DFT results

Formula, Symmetry, System, Theory, Result, expt.
CrBO3, R-3c, -, PBEsol, unit-cell parameter a 4.568 Å; lattice constant c 14.17 Å; calculated density 4.312 g/cm³; mean NN distance 1.502 Å, "a = 4.573, c = 14.23 Å (diffraction)"
K2Fe3PdO6, R-3m, -, PBE+U, unit-cell parameter a 6.126 Å; lattice constant c 18.83 Å, -
Sn2CGe, R3m, -, LDA, unit-cell parameter a 3.871 Å; lattice constant c 19.70 Å; calculated density 6.276 g/cm³; mean NN distance 2.301 Å; shortest Ge–neighbor distance in the first coordination shell 2.519 Å; maximum first-shell bond length around germanium 2.614 Å, -
WMoN2, Pmm2, -, PBE, unit-cell parameter a 2.871 Å; unit-cell edge length b 2.882 Å; lattice constant c 4.980 Å; calculated density 12.41 g/cm³; mean NN distance 2.179 Å; shortest N–neighbor distance in the first coordination shell 2.162 Å, -
ThAl4C4, I4/m, -, r2SCAN, unit-cell parameter a 8.222 Å; lattice constant c 3.332 Å; calculated density 5.720 g/cm³; mean NN distance 2.065 Å, -
Hf3VS8, P2/m, -, PBE+D3(BJ), unit-cell parameter a 6.110 Å; unit-cell edge length b 3.521 Å; lattice constant c 11.37 Å; calculated density 5.723 g/cm³; mean NN distance 2.481 Å; conventional-cell β 90.08 deg, -
PtVSi, P63/mmc, -1.5% biaxial strain in the (0001) plane, PBEsol, unit-cell parameter a 4.140 Å; lattice constant c 5.374 Å; calculated density 11.41 g/cm³; mean NN distance 2.489 Å; shortest Si–neighbor distance in the first coordination shell 2.390 Å; maximum first-shell bond length around silicon 2.742 Å, -
In2GaAlS6, P-6m2, at 2 GPa, PBEsol, unit-cell parameter a 3.917 Å; lattice constant c 15.19 Å; calculated density 4.268 g/cm³; mean NN distance 2.410 Å; shortest Ga–neighbor distance in the first coordination shell 2.262 Å; maximum first-shell bond length around gallium 2.477 Å, -
La2Co2AlAs, P4mm, +0.5% biaxial strain in the (001) plane, PBE, unit-cell parameter a 4.235 Å; lattice constant c 7.075 Å; calculated density 6.511 g/cm³; mean NN distance 2.635 Å; shortest As–neighbor distance in the first coordination shell 2.437 Å; maximum first-shell bond length around arsenic 2.437 Å, -
RbAu3Se2, P-3m1, +2.4% biaxial strain in the (0001) plane, PBEsol, unit-cell parameter a 6.157 Å; lattice constant c 5.173 Å; calculated density 8.158 g/cm³; mean NN distance 2.653 Å; shortest Se–neighbor distance in the first coordination shell 2.451 Å; maximum first-shell bond length around selenium 2.451 Å, "unstrained RbAu3Se2 (P-3m1): a = 6.112 Å (single crystal, single-crystal diffraction)"
La2FeAlO6, P4/mmm, at 3 GPa, PBE, unit-cell parameter a 3.799 Å; lattice constant c 7.671 Å; calculated density 6.848 g/cm³; mean NN distance 2.053 Å; shortest Fe–neighbor distance in the first coordination shell 1.900 Å; maximum first-shell bond length around iron 1.951 Å, -
Si, C2/m, -, PBEsol, unit-cell parameter a 13.80 Å; unit-cell edge length b 3.846 Å; lattice constant c 6.324 Å; calculated density 2.239 g/cm³; mean NN distance 2.337 Å; conventional-cell β 96.73 deg, Si (Fd-3m): density 2.33 g/cm³ (bulk)
Mg2SnGeO6, Cm, +0.8% biaxial strain in the (100) plane, PBEsol, unit-cell parameter a 12.71 Å; unit-cell edge length b 3.174 Å; lattice constant c 6.042 Å; calculated density 4.681 g/cm³; mean NN distance 1.875 Å; shortest Ge–neighbor distance in the first coordination shell 1.718 Å, -
SnSc2Te4, -, 2D sheet, PBE, unit-cell parameter a 4.256 Å; mean NN distance 2.971 Å; thickness t measured between outermost atomic centres 10.68 Å, -
Sn2NiB2O6, P21/c, -, PBE+U, unit-cell parameter a 5.423 Å; unit-cell edge length b 8.920 Å; lattice constant c 6.588 Å; conventional-cell β 114.4 deg, -
W2MoReS8, P-6m2, -, PBE+D3(BJ), unit-cell parameter a 3.149 Å; lattice constant c 24.08 Å; calculated density 7.277 g/cm³; mean NN distance 2.403 Å, -